{"compound": "BaGeAs", "space_group": "P-6m2", "method": "PBEsol+D3(BJ)", "heat of formation [eV atom⁻¹]": -0.73}
{"compound": "Ni₄Y₃La", "space_group": "Cm", "method": "DFT (LDA)", "remark": "doubtful: it includes the strain energy of another functional's geometry", "heat of formation [eV atom⁻¹]": -0.33}
{"compound": "delafossite InCuO₂", "system": "under uniaxial strain of -0.75% in the [112̄0] direction", "method": "MACE-MPA-0 (machine-learned potential)", "V/N [A^3/atom]": 14.4, "observed": "unstrained InCuO2 (R-3m): volume = 13.60 Å³/atom (diffraction)"}
{"compound": "In₄Se₃S", "space_group": "R3m", "method": "HSE06+D3(BJ)", "elastic stiffness coefficient c13 [GPa]": 15.81, "elastic stiffness coefficient c33 [GPa]": 44.34, "elastic stiffness coefficient c44 [GPa]": 13.61, "Poisson's ratio (Hill)": 0.263}